Calculations on CoPSe (P213) (on the lattice of CoPS) with rSCAN yield a calculated direct band gap of 1.554 eV.
Calculations on MgTe (R-3m) with HSE12s yield a calculated direct band gap of 2.841 eV and a direction-averaged hole mass m_h (harmonic mean) of 0.454 m_0. In experiments on MgTe (F-43m), the band gap is 3.5 eV (quoted in the Experimental column of Table 1).
Calculations on Ti5Mo4 (P-3m1) (-2.4% biaxial strain in the (10-10) plane) with MS-B86bl yield an electronic density of states near the Fermi level (within about 0.2 eV) of 1.116 states/eV per atom.
With LDA, we obtain for RbAuCl₄ (P2₁/c) a heat of formation of -1.11 eV per atom. When RbAuCl4 (C2/c) is measured, the formation enthalpy is -614 kJ/mol, or -1.06 eV/atom (isoperibol solution calorimetry).
Calculations on AuGaSe₂ (R-3m) with PBEsol yield a B_0 of 62 GPa.
Calculations on CaPb₂ (R-3m) with LDA yield a B_0 of 39 GPa.
Calculations on MgPb₄SSe₄ (I4/m) (under 1.5 GPa) with BEEF-vdW yield a direction-averaged hole mass m_h (harmonic mean) of 0.234 m_0.
With HSE06, we obtain for HfFe₄Cu (F-43m) a calculated energy band gap of 0.00 eV.